DFT results

- PbMgS₂ [R3m], at 8 GPa: HSE06@PBE calculated lowest direct band-gap energy E_dir 2.054 eV
- ordered In₀.₅Ga₀.₅Sb [P3m1], -4.5% [0001] uniaxial strain: PET-OMAD-S+D3(BJ) (machine-learned potential) V/N 29.8 Å3/atom
- 1T-PtSe₂ [P3̄m1], -1% (0001) biaxial strain: r2SCAN meta-GGA electronic DOS in a window of about ±0.2 eV centered on the Fermi energy 0.191 states/eV per atom, mean magnitude of the group velocity on the Fermi surface 4.524 10⁵ m/s
- Zr₄CN₃ [Pm3̄m], (001) biaxial strain, ε∥ = +2.4%, ε⊥ = 0: r2SCAN+D3(BJ)-ATM+SOC electronic DOS in a window of about ±0.2 eV centered on the Fermi energy 0.292 states/eV per atom
- Ba₂SI₂ [Ibam], +3% [010] uniaxial strain: HSE06@PBE calculated electronic band gap 3.58 eV
- ordered Si₀.₅Ge₀.₅ [I4̄m2], +3% [110] uniaxial strain: Tersoff (force field) (remark: without LO-TO splitting) highest optical phonon frequency at Γ 501 cm^-1; vs experiment: Si0.5Ge0.5 (diamond-type random alloy, Fd-3m): highest zone-centre phonon 490 cm⁻¹ (film, 300 K, Raman scattering)
- Ge-III, +1.5% [110] uniaxial strain: MACE-MPA-0 (machine-learned potential) strain energy per atom 1.320 meV atom⁻¹, σ (uniaxial, tension positive) 1.300 GPa
- ordered Sn₀.₂₅Ge₀.₇₅Se [Pm], -3% (001) biaxial strain: rev-vdW-DF2 strain energy per atom 13.40 meV atom⁻¹, average in-plane normal stress (+ tensile, − compressive) -2.826 GPa
- ordered PdTe₀.₅Se₁.₅ [P2₁], -1.5% (010) biaxial strain: GGA-PBEsol length of lattice vector a 6.173 Å, b-axis length 6.379 Å, c-axis length 6.185 Å, crystallographic density Dx 7.875 g/cm3, mean nearest-neighbor separation 2.549 Å, minimum first-shell coordination distance d_min of Pd 2.512 Å
- TaSiAs [P4/nmm], -0.5% (001) biaxial strain: PET-OMAD-S (machine-learned potential) strain energy per atom 0.753 meV atom⁻¹, average in-plane normal stress (+ tensile, − compressive) -1.531 GPa
- Si4GeSn3 [Cm]: r2SCAN meta-GGA V/N 25.5 Å3/atom
- VTa₃P₄ [Pmm2]: PET-OMat-S (machine-learned potential) (remark: without LO-TO splitting) highest optical phonon frequency at Γ 415 cm^-1
- WNbS₃Se, two-dimensional structure, -1.5% in-plane uniaxial strain perpendicular to the shortest lattice vector: r2SCAN meta-GGA (remark: doubtful) work function 5.98 eV
- ScBi2FeO6 [R3]: GGA-PBEsol (remark: not the ground state) second-order elastic constant C33 136.3 GPa, second-order elastic constant C44 39.89 GPa, maximum local spin moment 3.682 μB, Poisson's ratio (Hill) 0.327, vL (polycrystal) 4.608 km s⁻¹, speed of sound (shear waves, polycrystal) 2.335 km s⁻¹
- HfWN₂ [P6̄], -1.5% (0001) biaxial strain: PET-OMat-S (machine-learned potential) V/N 11.4 Å3/atom
- Ta4Ge3C [P-43m]: GGA-PBE V/N 21.5 Å3/atom
- ordered Na₀.₅Li₀.₅Te [P6₃/mmc], -1.5% (0001) biaxial strain: PBEsol+D3(BJ) (remark: doubtful) electronic DOS in a window of about ±0.2 eV centered on the Fermi energy 0.079 states/eV per atom
- HfGe₂SiO₈ [P3]: GGA-PBEsol enthalpy of formation -2.36 eV/atom
- MgZnO2 [P4/mmm], -0.75% biaxial strain in the (001) plane: GGA-PBEsol V/N 9.5 Å3/atom
- La₃PbC [Pm3̄m]: GGA-PBE calculated electronic band gap 0.00 eV
- H2HgSiO4 [Pmc21]: GGA-PBEsol direction-averaged hole mass mh (harmonic mean) 1.431 m_e
- FeNiB₂ [Amm2], (001) biaxial strain, ε∥ = -1.5%, ε⊥ = 0: GGA-PBEsol magnetization M 0.21 μB per atom
- MnP-type NiSi [Pnma], -2.4% biaxial strain in the (010) plane, other dimensions held: r2SCAN meta-GGA electronic DOS in a window of about ±0.2 eV centered on the Fermi energy 0.220 states/eV per atom
- MoReS₃Se [P3m1], +1.5% (0001) biaxial strain: PBE+D3(BJ) out-of-plane strain ε⊥ for the (0001) orientation -1.226 %
- ordered In₀.₅Ga₁.₅O₃ [R3], -2.25% [0001] uniaxial strain: GLLB-SC (remark: doubtful) direction-averaged hole mass mh (harmonic mean) 1.940 m_e
- GeCTe₄ [C2], at 2 GPa: r2SCAN meta-GGA electronic DOS in a window of about ±0.4 eV centered on the Fermi energy 0.351 states/eV per atom
- Cu: LAK V/N 12.2 Å3/atom; vs experiment: volume 11.58 Å³/atom (diffraction)
- cubic antiperovskite Ba₃NAs: PET-OMat-S (machine-learned potential) V/N 33.0 Å3/atom
- Cr2Fe2C [P4/mmm], +2% uniaxial strain along [001], other dimensions held: DFT-LDA (remark: doubtful: the average over energy may be far from the value at the Fermi level itself, and can even change the other way) electronic DOS in a window of about ±0.2 eV centered on the Fermi energy 0.908 states/eV per atom
- Zn₂HgS₂Se [P3m1]: MACE-MPA-0 (machine-learned potential) enthalpy of formation -0.53 eV/atom
- NbMo [Pm3̄m]: MACE-MPA-0 (machine-learned potential) vL (polycrystal) 6.131 km s⁻¹, speed of sound (shear waves, polycrystal) 2.763 km s⁻¹, θD from elastic constants 361.5 K; vs experiment: Nb0.5Mo0.5 (alloy, bcc, Im-3m): Debye temperature 380 K (calorimetric)
- BiTiO3 [Pm-3m], at 4 GPa: WC calculated electronic band gap 0.00 eV